First-principles data

Q: What does RPBE give for the 6R-calcium disilicide(11-20) surface (7.7-Å-thick slab)?
A: The calculated bandgap is 0.00 eV.
When bulk CaSi2 (6-layer polytype, R-3m) is measured, the band gap is 0 eV (metallic, no gap).